Simulation summary

SnPbSi2O8 in No. 12; r2SCAN; B0: 238 GPa
HfIrCuIn in F-43m; PBEsol; average volume per atom: 16.4 A^3/atom
Co2Pt2NiAl in No. 99; r2SCAN; average volume per atom: 12.7 A^3/atom
Nb3CuAu2Zn6 in Cmmm, -3.6% uniaxial strain along [010], other dimensions held; CHGNet 0.3.0 (machine-learned potential); total energy per atom referenced to zero strain: 9.916 meV atom⁻¹; longitudinal stress in uniaxial tension (+) or compression (−): -5.888 GPa
Ca3CdO4 in No. 47, -0.5% biaxial strain parallel to (001); PBEsol; average volume per atom: 13.2 A^3/atom
Cd2Hg3ZnS6 in Cm; WC; formation energy: -0.46 eV per atom
cubic diamond (C), -1.2% [111] uniaxial strain; r2SCAN; wavenumber of the lowest-lying optical phonon at the Brillouin zone centre (negative if imaginary): 1326 1/cm; isotropic average of the lattice thermal conductivity tensor at 300 K: 2431 W/mK; basal-plane (⊥ c) lattice thermal conductivity at T = 300 K: 2394 W/mK; κph ∥ c at 300 K: 2506 W/mK; orientation-averaged phonon thermal conductivity at 300 K for isotopically pure material: 3456 W/mK [experiment: unstrained C (Fd-3m): thermal conductivity = 2200 W/(m K) (300 K); unstrained C (diamond, Fd-3m): thermal conductivity = 2000 W/(m K)]
LaPt2Ge2 in No. 139; r²SCAN+SOC; average volume per atom: 19.6 A^3/atom
Zn2SiO4-III in No. 62, biaxially strained by +1% in the (010) plane, cell otherwise fixed; PET-OMat-S (machine-learned potential); total energy per atom referenced to zero strain: 1.544 meV atom⁻¹; avg. in-plane stress (+ = tension): 1.910 GPa
ordered In0.25Ga0.75P0.75Sb0.25 in No. 6, strained +2.25% in shear between [010] and [100]; BEEF-vdW (remark: without LO-TO splitting); highest-frequency Γ mode without LO–TO splitting: 327 1/cm
La2ZnO2 in No. 139; r2SCAN; c-axis electron-phonon resistivity at 300 K: 269.4 micro-ohm cm; e-ph coupling constant: 0.950
WRu in Cmmm, on the lattice of TaRu; r²SCAN-L; calculated bandgap energy: 0.00 eV [experiment: unstrained WRu (phase not stated): band gap = 0 eV (a metal, no gap)]
CuO in No. 131, -1.6% [100] uniaxial strain; rSCAN; DOS near EF (about ±0.2 eV): 0.555 states/eV per atom; Fermi-surface average of vF: 2.955 10⁵ m/s
NaLaLi2Cl6 in No. 146; PBEsol; c44: 10.27 GPa; highest Gamma-point phonon wavenumber of the calculated cell: 279.2 1/cm; ν_VRH: 0.302; speed of sound (longitudinal, polycrystalline): 3.519 km s⁻¹; polycrystalline shear wave velocity: 1.875 km s⁻¹; Debye temperature from elastic constants: 218.6 K
cubic GaSb, -2% biaxial strain parallel to (001); r2SCAN; wavenumber of the lowest-lying optical phonon at the Brillouin zone centre (negative if imaginary): 228.8 1/cm; isotropic average of the lattice thermal conductivity tensor at 300 K: 38.40 W/mK; basal-plane (⊥ c) lattice thermal conductivity at T = 300 K: 38.01 W/mK; κph ∥ c at 300 K: 39.17 W/mK; orientation-averaged phonon thermal conductivity at 300 K for isotopically pure material: 39.48 W/mK [experiment: unstrained GaSb (F-43m): thermal conductivity = 32 W/(m K); unstrained GaSb (cubic, F-43m): thermal conductivity = 0.33 W/(cm K) (300 K); unstrained GaSb (zincblende, F-43m): thermal conductivity = 0.35 W/(cm K) (300 K)]
Hf2ZrSSe5 in Cm, -2% biaxial strain in the (001) plane; r²SCAN+D3(BJ); average volume per atom: 24.1 A^3/atom